DFT results

Crystal	Symmetry	System	Functional	Remark	Calculated energy gap [eV]	experiment
Hf₄CdC₂As	P6̄m2, #187	-	r²SCAN	-	0.0	-
CaSnTeO₆	P312, #149	-	GGA-PBEsol	-	2.6	-
Ga4NP2As	Cm	+1.5% uniaxial strain along [001]	r²SCAN	-	0.0	-
Nb₄ZrB₆	Cmmm, #65	-	MS0	-	0.0	-
HfTiS₂Se₂	P2/m, #10	-	HSEsol	-	0.6	-
chalcopyrite magnesium silicon arsenide	-	-	QSGW	-	2.0	band gap 1.83 eV
TaAu₂	P6/mmm, #191	-	r²SCAN	-	0.0	-
COS	R3m	at 0.5 GPa	GW (G0W0 from r2SCAN)	-	8.6	-
NpH2	Fm-3m	-	r²SCAN	not the ground state	0.0	-
TlFeSe₂	C2/m, #12	-3% uniaxial strain along [010]	GGA-PBEsol	not the ground state; doubtful	0.0	unstrained TlFeSe2 (C2/m): band gap 0.68 eV (electrical conductivity vs temperature)
TiGeO₄	Cmmm, #65	on the lattice of ZrGeO4	GGA-PBEsol	-	0.8	-
tribromofluoromethane	Pnma, #62	-	HSE06+D3(BJ)	-	4.7	-
Sc₂In₂GaN₅	R3̄m, #166	-	optB88-vdW	-	1.4	-
UNi2In	Fm-3m	+2.4% biaxial strain in the (001) plane	HISS	-	0.0	unstrained UNi2In (MnCu2Al type, Fm-3m): band gap 0 eV (a metal, no gap)
CsK₂TlCl₄	P2/m, #10	-	PBEsol0	-	5.6	-
MnAu₂Sn	Fm3̄m, #225	-1.5% uniaxial strain along [111]	PBEsol+SOC	-	0.0	-